How well do first-principles methods describe RbCd4As3 (R-3m)?

### Lattice constant c
| source | value | notes |
|---|---|---|
| DFT-PBE | 37.62 Å | calculated |
| DFT-PBEsol | 36.69 Å | calculated |
| expt. | 37.104 Å | single crystal, X-ray diffraction |
| expt. | 36.946 Å | 200 K, diffraction |

### Lattice constant a
| source | value | notes |
|---|---|---|
| DFT-PBE | 4.561 Å | calculated |
| DFT-PBEsol | 4.469 Å | calculated |
| expt. | 4.475 Å | 200 K, diffraction |

### Volume
| source | value | notes |
|---|---|---|
| DFT-PBE | 28.23 Å³/atom | calculated |
| PET-OMat-S (machine-learned potential) | 28.45 Å³/atom | calculated |
| DFT-PBEsol | 26.43 Å³/atom | calculated |
| SevenNet-l3i5 (machine-learned potential) | 28.42 Å³/atom | calculated |
| r2SCAN+rVV10 | 26.72 Å³/atom | calculated |
| DFT (LDA) | 25.28 Å³/atom | calculated |
| DFT-r2SCAN | 27.32 Å³/atom | calculated |
| expt. | 26.70 Å³/atom | 200 K, diffraction |